First-principles data

Compound, Space group, System, Method, Result, experiment
Au5In, "R32, no. 155", -, r²SCAN+rVV10, formation energy -0.10 eV atom⁻¹, -
Ti13Si3B20, "P-6m2, no. 187", -, PBEsol, total magnetic moment per atom 0.00 Bohr magnetons per atom, -
monoclinic molybdenum(IV) telluride, -, -, r²SCAN+D4, formation energy -0.30 eV atom⁻¹, "formation enthalpy = -84 kJ/mol, or -0.2902 eV/atom (powder, 298.15 K, quoted from O'Hare and Hope)"
(121)-oriented olivine-type CaYGaO4 surface, "Pnma, no. 62", -, r2SCAN, E_vac − E_VBM 5.89 eV, -
Ti9Ta7N24, "R-3, no. 148", -, r2SCAN, ρ_calc 7.66 g/cm^3; energy relative to competing phases 86 meV/atom; E_coh 6.72 eV atom⁻¹; electronic density of states at the Fermi level N(EF) 0.22 per eV per atom, -
Nb2CrBC2, "Cmcm, no. 63", -, r2SCAN, elastic shear modulus 211 GPa; Young's modulus of elasticity 508 GPa, -
(11-21)-oriented Fe2Co3Ga surface, "P-3m1, no. 164", -, r2SCAN, surface energy σ 2.59 J/m2, -
Rb2Y3BO4N2, "P63/mmc, no. 194", -, an estimate of Ce³⁺'s light (PBEsol ΔSCF and a learned potential's force constants), estimated Stokes shift for trivalent cerium 0.23 eV; predicted full width at half maximum of each of the two Ce³⁺ emission sub-bands at 300 K 206 meV, -
LiTaO2, "P63/mmc, no. 194", -, HSE06, theoretical smallest valence-to-conduction band separation at the same k-point 2.71 eV; theoretical electronic band gap Eg with SOC included 2.47 eV, -
Mg2Ti3O2N3, I4/mmm, -, r2SCAN, ρ_calc 4.66 g/cm^3; energy relative to competing phases 46 meV/atom; E_coh 6.06 eV atom⁻¹; electronic density of states at the Fermi level N(EF) 0.24 per eV per atom, -
(010)-oriented Nb6I13F surface, "Cmc21, no. 36", slab: large, the study of adsorption in HSE06+D4 (starting from r²SCAN+rVV10's structures), HSE06-D4 adsorption energy of CO -0.84 eV, -
Ba6Sn7S20, "C2/c, no. 15", -, r²SCAN+rVV10, theoretical band gap Eg 1.94 eV, -
Tl2GeO3, "P-1, no. 2", -, HSEsol, V/N 18.9 Å³/atom, -
(112)-oriented Ag2CuPSe4 surface, "I-4, no. 82", -, r²SCAN+rVV10, surface energy σ 0.49 J/m2, -
elpasolite Cs2NaScF6, -, -, r2SCAN, formation energy -3.60 eV atom⁻¹, -
Hf3Os2AgBi, "P4/nmm, no. 129", -, r2SCAN, formation energy -0.47 eV atom⁻¹, -
AgZn2AlTe4, "I-4, no. 82", -, HSE06+D3, theoretical smallest valence-to-conduction band separation at the same k-point 2.04 eV; theoretical electronic band gap Eg with SOC included 1.77 eV; ρ_calc 5.68 g/cm^3; energy relative to competing phases 13 meV/atom, -
Ta36AgSi17C18, "P-6m2, no. 187", -, r2SCAN, formation energy -0.55 eV atom⁻¹, -
MgScInS4, "P2/c, no. 13", -, r²SCAN+rVV10, total magnetic moment per atom 0.00 Bohr magnetons per atom, -
CaTh2N3F, R-3m, -, r²SCAN+rVV10, V/N 16.1 Å³/atom, -
ZrGa2, Cmmm, (110) surface, r2SCAN, work function φ 4.53 eV, -
(001)-oriented YOsIr surface, "Imma, no. 74", -, r2SCAN, surface energy σ 2.17 J/m2, -
rock salt calcium monoselenide, "Fm-3m, no. 225", -, QSGW with the vertex, fundamental gap from vertex-corrected quasiparticle self-consistent GW 4.14 eV; Eg^dir (QSGW + vertex) 5.07 eV, "band gap = 3.85 eV (NaCl structure, 2 K, indirect, X-Gamma), smallest direct gap = 4.9 eV"
Hf3TaWSi3N, "P-31m, no. 162", -, r2SCAN, ρ_calc 12.28 g/cm^3; energy relative to competing phases -16 meV/atom; E_coh 6.99 eV atom⁻¹; electronic density of states at the Fermi level N(EF) 0.51 per eV per atom, -